PET-MAD-S 1.6 (machine-learned potential) gives MoPAs (space group C2/m) a cell volume per atom of 16.0 Å³ per atom.
DFT (PBEsol) gives Mg4OP2 (space group I4/mmm) a Voigt–Reuss–Hill shear modulus of 57.13 GPa, a polycrystalline Young's modulus (Hill) of 140.9 GPa, an elastic constant C11 of 177.2 GPa, an elastic constant C12 of 28.41 GPa and an elastic constant C13 of 54.58 GPa.
HSE06 hybrid DFT gives MAX-phase CGaMn2 a theoretical energy gap of 0.00 eV.
AM05 gives In2Ga4AlP7 (space group Imm2) (remark: doubtful: it includes the strain energy of another functional's geometry) a formation energy per atom of -0.35 eV per atom.
LDA (VWN) predicts that Au4LaSb (space group F-43m) (remark: doubtful: the average over energy may be far from the value at the Fermi level itself, and can even change the other way) has a N(E) within ~0.2 eV of EF of 0.284 states/eV per atom.
HSE06 hybrid DFT gives WIrGe (space group F-43m) (remark: without LO-TO splitting) a top zone-centre optical mode of 222 cm-1.
HSE06+D3(BJ) predicts that BrCu2I5Te (space group P1) has a theoretical energy gap of 1.98 eV.
r2SCAN meta-GGA predicts that Nb4Ta3 (space group I4/mmm) ((001) biaxial strain, ε = -0.8%) has a cell volume per atom of 17.9 Å³ per atom.
HISS predicts that Br4Cu2Zn (space group P-42m) (1.5 GPa) (remark: without LO-TO splitting) has a top zone-centre optical mode of 220 cm-1.
DFT (PBEsol) predicts that Cu3PSe4 (space group P-43m) has a wavenumber of the lowest-lying optical phonon at the Brillouin zone centre (negative if imaginary) of 58.13 cm-1.
PET-MAD-S 1.6 (machine-learned potential) predicts that Ge2Ta2VZr (space group I4mm) (remark: without LO-TO splitting) has a top zone-centre optical mode of 287 cm-1.
HSE06 hybrid DFT gives NiAs-type SnCu (space group P63/mmc) (-1% biaxial strain in the (0001) plane) (remark: without LO-TO splitting) a top zone-centre optical mode of 223 cm-1.
WC predicts that AuCdCuZn (space group F-43m) has a N(E) within ~0.2 eV of EF of 0.246 states/eV per atom and a mean carrier speed at the Fermi energy of 13.78 10⁵ m/s.
DFT-LDA gives Ag4Si (space group Cmmm) a cell volume per atom of 16.7 Å³ per atom.
PBEsol+D3 predicts that AuInTe2 (space group I-42d) (remark: without LO-TO splitting) has a top zone-centre optical mode of 181 cm-1.
r2SCAN meta-GGA predicts that AgAuPt2Zr8 (space group I4/mmm) ((100) plane strained biaxially by -2.4%, remaining dimensions unchanged) has an average nearest-neighbour interatomic distance of 2.873 Å, a shortest Au nearest-neighbour distance of 2.922 Å and a d_max from Au to its first coordination shell of 3.297 Å.
SevenNet-l3i5 (machine-learned potential) gives CaCuF6 (space group R-3) an elastic constant C44 of 22.53 GPa, a Poisson's ratio (Voigt–Reuss–Hill average) of 0.223, a longitudinal sound velocity vl (polycrystalline) of 2.993 km/s, a vt (polycrystal) of 1.786 km/s and an elastic-constant Debye temperature TD of 244.1 K.
HSE06 hybrid DFT predicts that Al3Fe4Ge (space group Im-3m) has a N(E) within ~0.4 eV of EF of 0.200 states/eV per atom, a spin polarization near the Fermi level of -33.93 % and a largest local spin magnetic moment μ_spin of 0.801 Bohr magnetons.
DFT-LDA predicts that I3RbZn (space group Cmc21) (remark: doubtful: it relaxed to a cell whose proportions differ from the given one's by over 8%) has a me* of 0.26 m0.
r2SCAN meta-GGA predicts that Cu2NiSr (space group R3m) (remark: without LO-TO splitting) has a top zone-centre optical mode of 255 cm-1.
Experimentally, unstrained BN (F-43m) has a volume of 5.91 Å³/atom (diffraction). BLYP+D3(BJ) predicts that c-BN ((111) biaxial strain, ε = -1%) has a cell volume per atom of 5.9 Å³ per atom.
r2SCAN meta-GGA gives NbPt4Ta3 (space group Fmm2) a formation energy per atom of -0.67 eV per atom.
HSE06 hybrid DFT gives Ba2O5Tl2 (space group Ima2) ((001) biaxial strain, ε = +2.4%) a theoretical energy gap of 0.00 eV.
DFT (PBEsol) gives Ba2CaSrTe4 (space group Cmmm) a one-third of the trace of the high-frequency dielectric tensor of 6.439 and a n∞ (orientational average) of 2.537.
HSE12 gives As2Bi2HgIn (space group Pm) a cell volume per atom of 27.4 Å³ per atom.
HSE06+D3 gives NaAlP2S6 (space group C2) a theoretical density of 2.401 g/cm3, an average nearest-neighbour interatomic distance of 2.146 Å, an a-axis length of 6.055 Å, a b of 10.50 Å, a lattice parameter c of 6.905 Å and a conventional unit cell angle β of 106.5 °.
r2SCAN meta-GGA predicts that HgSe4SiTl2 (space group I-42m) ((100) biaxial strain, ε = -1.5%) has a theoretical direct gap Eg,dir of 1.183 eV.
HSE06 hybrid DFT gives BePb2S3 (space group Immm) (remark: doubtful: it includes the strain energy of another functional's geometry) a formation energy per atom of -0.41 eV per atom.
HSE06 hybrid DFT gives La3S2Se (space group P-3m1) a cell volume per atom of 26.1 Å³ per atom.
DFT (PBEsol) predicts that CuSc2Si2 (space group P4/mbm) (using the Sc2AgSi2 cell parameters) has a room-temperature resistivity of 39.8 μΩ cm.
r2SCAN meta-GGA gives P4ScY3 (space group Pm-3m) a formation energy per atom of -1.80 eV per atom.
HSE06 hybrid DFT predicts that FeB-type SiTi (space group Pnma) ((001) biaxial strain, ε = +0.5%) has a wavenumber of the lowest-lying optical phonon at the Brillouin zone centre (negative if imaginary) of 177.2 cm-1.